First-principles data

Q: What does PBE+U give for the rubidium lead iron fluoride RbPbFeF$_{5}$ [Imma, No. 74]?
A: The mean atomic volume is 19.9 Å³ per atom.

Q: What does PET-MAD-S 1.6+D3(BJ) (machine-learned potential) give for the yttrium lutetium oxide YLuO$_{3}$ [R3c, No. 161] (uniaxial strain ∥ [11$\bar{2}$0]: -1.5%)?
A: The mean atomic volume is 13.8 Å³ per atom.

Task: estimate the r²SCAN+rVV10 result for GeZnO2 [P4mm].
Answer: mean atomic volume 14.3 Å³ per atom

Task: estimate the DFT-PBEsol result for the iridium nickel silicide IrNiSi [Amm2, No. 38].
Answer: mean atomic volume 12.6 Å³ per atom

Q: What does GFN1-xTB (tight binding) give for the titanium gallium nitride Ti$_{3}$GaN$_{4}$ [P3m1, No. 156]?
A: The mean atomic volume is 10.5 Å³ per atom.

Q: What does DFT-PBEsol give for HfZr3O8 [P1]?
A: The mean atomic volume is 11.6 Å³ per atom.

Q: What does PBE+D3(BJ) give for the tin molybdenum sulfide SnMoS$_{4}$ [P$\bar{6}$m2, No. 187] (uniaxial strain ∥ [0001]: +3%)?
A: The mean atomic volume is 20.0 Å³ per atom.

Task: estimate the DFT-r2SCAN result for tetragonal SnCsI$_{3}$.
Answer: mean atomic volume 47.6 Å³ per atom
In the lab, SnCsI3 (Pnma) shows a volume of 43.59 Å³/atom (300 K, diffraction).

Task: estimate the PET-OMat-S (machine-learned potential) result for FeCoB [Amm2] (+3% uniaxial strain along [100]).
Answer: mean atomic volume 9.0 Å³ per atom

Task: estimate the PET-MAD-S 1.6 (machine-learned potential) result for Sn$_{2}$C$_{5}$Si [P3m1, No. 156].
Answer: mean atomic volume 12.3 Å³ per atom

Task: estimate the PBE+U result for the nickel indium fluoride NiIn$_{2}$F$_{8}$ [P2$_{1}$/c, No. 14].
Answer: mean atomic volume 13.7 Å³ per atom

Task: estimate the MACE-MPA-0 (machine-learned potential) result for the potassium molybdenum bromide K$_{3}$MoBr$_{6}$ [Fm$\bar{3}$m, No. 225].
Answer: mean atomic volume 37.2 Å³ per atom